DFT results

Compound	Space group	Functional	Result	experiment
Rb₂AgGaF₆ (rubidium silver gallium fluoride)	Fm3̄m, no. 225	r2SCAN	computed least direct gap 3.05 eV	-
LiWO2	P-1	HSE06	computed least direct gap 1.74 eV	-
MnZnSi₂As₄	I4̄, no. 82	r2SCAN	computed least direct gap 1.25 eV	-
SrBeScF₇ (strontium beryllium scandium fluoride)	P2₁/m, no. 11	r2SCAN	computed least direct gap 6.77 eV	-
Li₇SbS₂	P3m1, no. 156	HSE06	computed least direct gap 1.46 eV	-
TlVCl₃ (thallium vanadium chloride)	P6₃/mmc, no. 194	HSE06	computed least direct gap 3.41 eV; density 4.56 g/cm³	-
NaMn2O4	C2/m	r²SCAN+U	computed least direct gap 0.80 eV	-
CuAlCl4	Pmn21	HSE06	computed least direct gap 4.63 eV	CuAlCl4 (P-42c): optical gap 4.3 eV (powder, diffuse reflectance edge)
NaMn₂HO₂	Cc, no. 9	HSE06	computed least direct gap 3.41 eV	-
Li2BaTiO4	I-42m	HSE06	computed least direct gap 6.26 eV	-
CaBeF₄ (calcium beryllium fluoride)	Cmcm, no. 63	r²SCAN0	computed least direct gap 11.74 eV; density 2.94 g/cm³; energy above competing phases 14 meV/atom	-
Na-Zn-Sn compound Na₆ZnSn₂	C2/m, no. 12	HSE06	computed least direct gap 0.40 eV	-
Cs2CuSbCl6	Fm-3m	HSE06	computed least direct gap 2.88 eV	-
RbTi(SO₄)₂	C2/m, no. 12	r2SCAN	computed least direct gap 0.67 eV	-
K₂BiScTe₄ (potassium bismuth scandium telluride)	P2/m, no. 10	HSE06	computed least direct gap 2.12 eV; density 5.01 g/cm³; energy above competing phases 5 meV/atom	-
Tl₃TaS₄ (thallium tantalum sulfide)	I4̄3m, no. 217	HSE06	computed least direct gap 3.20 eV	optical gap 2.6 eV (optical transmittance edge)